When ZrO2: monoclinic ZrO2 with 1 Cl, 1 Nb and 1 O added, and 1 Zr removed, structure 30669a is calculated with PBEsol, the E − E_start is -1.03 eV. We ran PBE on the (110) surface of CaSn3 (space group Pm-3m) and found that its specific surface energy is 0.51 J/m2. When NiMn3O8 (space group P4332) is calculated with r2SCAN+U, the density is 4.55 g/cm^3 and the energy above the convex hull of competing phases is 120 meV atom⁻¹. We ran r2SCAN+rVV10 on LaSF (space group P4/nmm) and found that its mean atomic volume is 18.9 Å^3/atom. In the lab, it shows a volume of 18.96 Å³/atom (diffraction). When BaRu2P2 (space group I4/mmm) is calculated with PBE, the magnetic moment is 0.00 μ_B/atom. We ran r²SCAN on magnesium hydrogen selenite (Mg(HSeO3)2) (space group P2_1/c, monoclinic) and found that its mean atomic volume is 12.1 Å^3/atom. We ran HSE06 on wurtzite Ge0.5Si0.5 and found that its calculated band-gap energy is 0.97 eV. When Ge0.5Si0.5 (alloy, amorphous) is measured, the optical gap is 1.43 eV (film, hydrogenated a-Si,Ge:H, about 50 at.% Ge, magnetron sputtered, Tauc plot). When Ti2WB6 (space group R3m, rhombohedral) is calculated with r²SCAN, the density is 7.11 g/cm^3, the energy above the convex hull of competing phases is 97 meV atom⁻¹, the E_coh is 6.81 eV/atom and the density of states at the Fermi energy is 0.14 per eV per atom. We ran r²SCAN on Sr2BN2F (space group Pnma, orthorhombic) and found that its magnetic moment is 0.00 μ_B/atom. We ran r2SCAN+rVV10 on RaSrSbH (space group P4/nmm, tetragonal) and found that its density is 5.90 g/cm^3, its energy above the convex hull of competing phases is -12 meV atom⁻¹ and its E_coh is 3.23 eV/atom. When the (0001) surface of CsThAu4 (space group P6/mmm) is calculated with r2SCAN+rVV10, the WF is 1.34 eV. We ran r²SCAN on PrPd2H2 (space group P6/mmm, hexagonal) and found that its formation energy is -0.57 eV/atom. When a La3Ni2B2N3(001) slab (space group I4/mmm, tetragonal) is calculated with learned potential, on a structure that it relaxed and DFT didn't, the MLIP adsorption energy E_ads of H at the MLIP-relaxed geometry is -0.26 eV, the adsorption energy E_ads of CH3 (structure optimized and energy computed with a machine-learning interatomic potential) is 0.66 eV and the adsorption energy difference E_ads(H) − E_ads(CH3) from MLIP relaxations is -0.92 eV. We ran r²SCAN on AcAlO3 (space group Pm-3m, cubic) and found that its mean atomic volume is 11.5 Å^3/atom. When In2O3: In2O3 with 1 N and 2 Sn added, and 2 In removed, in charge state +1, structure ca15b9 is calculated with PBEsol, the E − E_start is -0.22 eV. When actinium oxyfluoride (AcOF) (space group R-3m, rhombohedral) is calculated with r2SCAN+rVV10, the magnetic moment is 0.00 μ_B/atom.